Calculated properties

iridium sesquiselenide (space group Pbcn), -1.5% biaxial strain in the (001) plane by PBEsol => volume 17.8 Å^3/atom
KCuMnF6 (space group P-1) by r²SCAN => computed E_g sampled on the k-grid (possibly larger than the full-zone gap, set to 0 when less than 0.1 eV) 0.98 eV
Cu4Co3Ni (space group P4/mmm) by MACE-MPA-0 (machine-learned potential) => C44 108.8 GPa
Mo5Cr2 (space group Fmmm), +2% biaxial strain in the (001) plane by PBEsol => longest Cr bond length in the first coordination shell 3.134 angstrom, ε_⊥ (normal to the (001) plane) -1.978 %
Li2PbNAs (space group P4/mmm), +1% biaxial strain in the (001) plane, other dimensions held by optB88-vdW => mean density of states in a window of roughly ±0.2 eV centred on E_F 0.673 states/eV per atom, strain energy per atom 1.639 meV per atom, ⟨σ_∥⟩ (tension positive) 1.455 GPa
PbHgSSe (space group P4/mmm), on the lattice of PbCdSSe by WC => mean density of states in a window of roughly ±0.2 eV centred on E_F 0.256 states/eV per atom, average v_F 6.639 10⁵ m/s
GeBi4Te7 (space group P-3m1), +3.6% uniaxial strain along [11-20] by rev-vdW-DF2 => volume 33.7 Å^3/atom
half-Heusler ScAuSn (space group F-43m), +3% uniaxial strain along [001] by HSE06 => computed bandgap energy 0.21 eV
juangodoyite (Na2CuC2O6) by PBE => lattice constant a 5.775 angstrom, b-axis length 8.136 angstrom, c lattice constant 6.330 angstrom, calculated density 2.838 g/cm^3, mean NN distance 1.553 angstrom, conventional-cell β 115.4 degrees; vs measured: a = 5.645, c = 6.171 Å (powder, X-ray diffraction, on the paper's own axes), density 2.984 g/cm³ (juangodoyite, powder, calculated from X-ray cell)
ordered Ta0.25Nb0.75Co2 (space group R3m), +1.6% uniaxial strain along [0001] by PBE => lattice constant a 4.733 angstrom, c lattice constant 23.64 angstrom, calculated density 10.11 g/cm^3, mean NN distance 2.501 angstrom, distance from cobalt to the closest atom in its first coordination shell 2.356 angstrom, longest Co bond length in the first coordination shell 2.403 angstrom
Pt3PdSi4 (space group Pm), +1.5% biaxial strain in the (010) plane by PET-OMAD-S (machine-learned potential) => volume 14.9 Å^3/atom
MgNiH2 (space group P4/mmm), +1% biaxial strain in the (001) plane by r²SCAN+rVV10 => mean density of states in a window of roughly ±0.2 eV centred on E_F 0.169 states/eV per atom, average v_F 8.061 10⁵ m/s